Computed values

Au2Pt (C2/m, No. 12) | rMS-RPBEl | theoretical bandgap energy: 0.0 eV
ordered GaMo0.5W0.5O4F (P-4m2, No. 115) | HSE06 | theoretical bandgap energy: 4.8 eV
ZrMnF6 (R-3, No. 148), fixed MnVF6 cell | PBEsol+DMFT | theoretical bandgap energy: 4.6 eV
InRhTiMg (F-43m, No. 216) | HSE06 | theoretical bandgap energy: 0.8 eV
SrAu2Si2 (I4/mmm) | HSE06 | theoretical bandgap energy: 0.0 eV
SrLa2F8 (C2/m) | HSE06 | theoretical bandgap energy: 8.9 eV
VP2 (C2/m, No. 12), +1.6% uniaxial deformation along [001], cell otherwise fixed | PBEsol+DMFT | theoretical bandgap energy: 0.0 eV
In2O3 (P6_3/mmc, No. 194) | r2SCAN0 | theoretical bandgap energy: 3.2 eV [lab value: In2O3 (Ia-3): band gap 2.7 eV]
NbTiSb (I4/mmm, No. 139) | HSE06 | theoretical bandgap energy: 0.0 eV
RbMgBi (P4/nmm), -2.25% biaxial strain in the (110) plane | B1WC | theoretical bandgap energy: 1.2 eV
SrMoO4 (I41/amd), on the lattice of BaMoO4 | HSE06 | theoretical bandgap energy: 5.4 eV
ordered ScTe0.5Se1.5 (P1, No. 1), -1.5% (010) biaxial strain | r2SCANh | theoretical bandgap energy: 0.8 eV
TiNbVN3 (Cm) | HSE12s | theoretical bandgap energy: 0.0 eV
orthorhombic LaScO3 (Pnma), -0.8% biaxial strain in the (001) plane | evGW0@PBEsol | theoretical bandgap energy: 7.2 eV [lab value: unstrained LaScO3 (Pnma): band gap 6.0 eV (onset of optical conductivity)]
MgYSiGe2 (P3m1), on the lattice of MgYGaGe2 | PBEsol | theoretical bandgap energy: 0.0 eV
ordered In0.5Ga0.5As0.25Sb0.25P0.5 (Pm, No. 6), at 2 GPa | HISS | theoretical bandgap energy: 1.2 eV